{"formula": "AlGaIn2P4", "sg": "No. 6", "experiment": "Al0.25Ga0.25In0.5P (alloy, F-43m): band gap = 2.25 eV (disordered alloy, at direct-indirect crossover composition)", "xc": "HSE06", "calculated energy band gap [eV]": 1.9}
{"formula": "CaLaAlO4", "sg": "I4mm", "case": "+3% biaxial strain in the (110) plane", "xc": "MACE-MPA-0 (machine-learned potential)", "E_strained − E_unstrained [meV per atom]": 20.59, "average in-plane stress (tensile positive) [GPa]": 8.422}
{"formula": "Pb5STe4", "sg": "No. 139", "case": "P = 3 GPa", "xc": "CHGNet 0.3.0 (machine-learned potential)", "V/N [Å³ per atom]": 32}
{"formula": "rock-salt InN", "sg": "No. 225", "experiment": "InN (P63mc): volume = 15.39 Å³/atom (diffraction)", "xc": "PW91", "V/N [Å³ per atom]": 13}
{"formula": "Cd2Cl3Hg2I5", "sg": "No. 25", "xc": "LDA", "remark": "doubtful: it includes the strain energy of another functional's geometry", "E_form [eV/atom]": -0.8}
{"formula": "As17Gd6Ir6", "sg": "No. 217", "xc": "PBE+U", "E_form [eV/atom]": -0.6}
{"formula": "GeNi2PtSi2", "sg": "No. 25", "xc": "r2SCAN", "V/N [Å³ per atom]": 13}
{"formula": "cubic GeTe", "sg": "Fm-3m", "xc": "HSE06@PBE", "calculated lowest direct bandgap [eV]": 0.757}
{"formula": "NiWO4", "sg": "Cmmm", "case": "spins ferromagnetic", "experiment": "NiWO4 (P2/c): volume = 10.65 Å³/atom (diffraction)", "xc": "rev-vdW-DF2", "V/N [Å³ per atom]": 11}
{"formula": "S4TaZr", "sg": "No. 10", "xc": "PBE+D3(BJ)", "average distance from the Zr site to its 6 nearest neighbors [angstrom]": 2.546}
{"formula": "Mn3Te4", "sg": "R-3m", "xc": "rev-vdW-DF2", "crystallographic density D_x [g/cc]": 7.146, "mean nearest-neighbor separation [angstrom]": 2.553, "lattice parameter a [angstrom]": 3.833, "lattice parameter c [angstrom]": 36.99, "average distance from the Mn site to its 6 nearest neighbors [angstrom]": 2.531}
{"formula": "Al2B6Fe20Mg", "sg": "No. 225", "xc": "PBE", "E_form [eV/atom]": -0.2}
{"formula": "LiN2P", "sg": "No. 122", "case": "-1.5% biaxial strain in (001), no Poisson relaxation", "xc": "PBE", "remark": "without LO-TO splitting", "ω_max(Γ) [1/cm]": 1032}
{"formula": "Cr3Si", "sg": "Fm-3m", "xc": "r2SCAN", "remark": "doubtful", "magnetic moment per atom [Bohr magnetons per atom]": 0.5}
{"formula": "BN", "sg": "No. 187", "experiment": "BN (hexagonal, P63/mmc): formation enthalpy = -60.7 kcal/mol (298 K, combustion calorimetry)", "xc": "LDA", "remark": "doubtful: it includes the strain energy of another functional's geometry", "E_form [eV/atom]": -1.5}
{"formula": "Bi2FeO6Sc", "sg": "No. 146", "xc": "SevenNet-l3i5 (machine-learned potential)", "elastic modulus C44 [GPa]": 43.66, "ν_VRH": 0.308, "polycrystalline longitudinal sound velocity [km/s]": 4.657, "transverse sound velocity v_t of the polycrystalline aggregate [km/s]": 2.454, "Debye temperature Θ_D from the average sound velocity [K]": 343.5}